La4AlIn3O4 [I4mm] by PBEsol -> N(E) within ~0.4 eV of E_F 0.440 states/eV per atom, LaInO–LaAlO mixing energy (P4/nmm endmembers as reference) 1.791 meV/atom
Mo4SSe2Te5 [Cm], neutral Mo vacancy (site 3 of 4), 24-atom cell, from the pure elements by r2SCAN+rVV10 -> ΔE_f 3.69 eV
(311)-oriented IrPt3 surface [Pm-3m, #221], 11.7 Å film by PBEsol -> electron work function 5.57 eV
Cd6S4SeTe [R3, #146], V_Cd⁰ defect (next to 4 S), 24-atom cell by r²SCAN (remark: doubtful: the moment doesn't fit the electron count, so bands are partly filled on this k-mesh) -> net magnetic moment of the simulation cell (spin only) 0.716 μ_B, largest local spin magnetic moment μ_spin 0.139 μ_B
hcp nickel [P6_3/mmc, #194] by PBEsol+DMFT -> largest long-lived d-shell local moment in the paramagnetic state 0.333 μ_B, largest equal-time local magnetic moment of any d shell 1.042 μ_B
Cd2Zn4S2TeSe3 [C2] by LDA (remark: doubtful: it includes the strain energy of another functional's geometry) -> CdZn2STe2–CdZn2SSe2 mixing energy (C222 endmembers as reference) 8.407 meV/atom
Mg3S2Se [Immm], (100) surface, 5.6 Å film by r2SCAN+SOC (remark: doubtful: it includes the strain energy of another functional's geometry) -> surface energy γ 1.09 J m⁻²
LaAg2Si2 [I4/mmm] by r2SCAN+D3(BJ)+SOC -> mean atomic volume 19.4 Å3/atom; vs measured: volume = 19.63 Å³/atom (diffraction)
Co3AuSn2, film, in (10-10) orientation,, about 11 Å thick (on the ordered crystal's own axes) by mBEEF -> magnetic moment 0.69 μB per atom
(100)-oriented MgZn2O3 surface [Pmn2_1, #31], 9.7 Å film by rigid-ion Morse (force field) -> surface energy γ 1.28 J m⁻²
Co5Ni3 [Cmmm] by N12 -> magnetic moment 1.21 μB per atom
Ti6CrMnIr4 [Amm2, #38] by HSE06 -> computed E_gap 0.00 eV